At the DFT-HSE06 level, Co2 O7 Pt2 (space group Fd-3m, no. 227) shows a highest Co on-site moment magnitude within atom-centered spheres of 2.41 μB, a highest O on-site moment magnitude within atom-centered spheres of 0.40 μB and a highest Pt on-site moment magnitude within atom-centered spheres of 0.11 μB.
At the DFT-HSE06 level, Al2 Ce1 O6 Y1 (space group Imm2, no. 44) shows a highest Ce on-site moment magnitude within atom-centered spheres of 0.94 μB.
At the DFT-HSE06 level, Cl6 Li2 U1 (space group P-31m, no. 162) shows a highest U on-site moment magnitude within atom-centered spheres of 1.88 μB.
At the DFT-HSE06 level, Ac2 Ba1 O6 Rb3 (space group C2/m, no. 12) shows a highest O on-site moment magnitude within atom-centered spheres of 0.27 μB.
At the DFT-HSE06 level, Mg1 O6 Pt1 Sb1 (space group P-31c, no. 163) shows a highest Pt on-site moment magnitude within atom-centered spheres of 0.27 μB and a highest O on-site moment magnitude within atom-centered spheres of 0.11 μB.
At the DFT-HSE06 level, Br6 Fe1 Hf1 (space group C2/c, no. 15) shows a highest Fe on-site moment magnitude within atom-centered spheres of 3.64 μB.
According to DFT-HSE06, ordered NbTe1.5S0.5 (space group P3m1, no. 156) has a highest Nb on-site moment magnitude within atom-centered spheres of 0.66 μB.
At the DFT-HSE06 level, Mn1 Ni2 O24 P6 Ti3 (space group R3, no. 146) shows a highest Mn on-site moment magnitude within atom-centered spheres of 4.14 μB and a highest Ni on-site moment magnitude within atom-centered spheres of 1.78 μB.
At the DFT-HSE06 level, Ag1 Mn1 O3 (space group Im-3, no. 204) shows a highest Mn on-site moment magnitude within atom-centered spheres of 3.17 μB.
At the DFT-HSE06 level, Cr2Am(P2O7)2 (space group P-1) shows a highest Am on-site moment magnitude within atom-centered spheres of 6.50 μB and a highest Cr on-site moment magnitude within atom-centered spheres of 2.45 μB.
According to DFT-HSE06, Ag1 Fe1 La1 Mg1 O6 (space group Pc, no. 7) has a highest Fe on-site moment magnitude within atom-centered spheres of 3.24 μB.
At the DFT-HSE06 level, B2 O6 Ti1 Yb2 (space group C2/m, no. 12) shows a highest Ti on-site moment magnitude within atom-centered spheres of 1.28 μB.
According to DFT-HSE06, F3 In1 V1 (space group Pm-3m, no. 221) has a highest V on-site moment magnitude within atom-centered spheres of 2.28 μB.
According to DFT-HSE06, rhombohedral PrNiO3 (remark: 4f moments left out) has a highest Ni on-site moment magnitude within atom-centered spheres of 1.18 μB.
At the DFT-HSE06 level, Mn1 O6 Te1 Ti1 (space group P-31c, no. 163) shows a highest Mn on-site moment magnitude within atom-centered spheres of 4.36 μB.
At the DFT-HSE06 level, Ba1 Co1 Nd2 O5 (space group Immm, no. 71) (remark: 4f moments left out) shows a highest Co on-site moment magnitude within atom-centered spheres of 2.50 μB. Measurements on it find an ordered moment of 3.08 μB (for Co, 1.5 K, neutron powder diffraction).
At the DFT-HSE06 level, Ca7 Mn8 O21 Sr1 (space group P1, no. 1) shows a highest Mn on-site moment magnitude within atom-centered spheres of 3.29 μB and a highest O on-site moment magnitude within atom-centered spheres of 0.12 μB.
According to DFT-HSE06, C14H10Br2CuN4 (space group P21/c, no. 14) has a highest Cu on-site moment magnitude within atom-centered spheres of 0.64 μB.
At the DFT-HSE06 level, VOF (vanadium(III) oxyfluoride) (space group Pmn21, no. 31) shows a highest V on-site moment magnitude within atom-centered spheres of 1.52 μB.
At the DFT-HSE06 level, C9H12CuN4O6 (space group P-1, no. 2) shows a highest Cu on-site moment magnitude within atom-centered spheres of 0.75 μB.
According to DFT-HSE06, YRhSb2 (space group P4/nmm) has a highest Rh on-site moment magnitude within atom-centered spheres of 0.48 μB.
According to DFT-HSE06, Fe3O2F4 (space group C2) has a highest Fe on-site moment magnitude within atom-centered spheres of 3.99 μB and a highest O on-site moment magnitude within atom-centered spheres of 0.23 μB.
According to DFT-HSE06, Ca1 Ir1 O6 Y1 (space group P-31c, no. 163) has a highest Ir on-site moment magnitude within atom-centered spheres of 0.80 μB and a highest O on-site moment magnitude within atom-centered spheres of 0.12 μB.
At the DFT-HSE06 level, Cr3 K1 O5 (space group C2/m, no. 12) shows a highest Cr on-site moment magnitude within atom-centered spheres of 2.48 μB.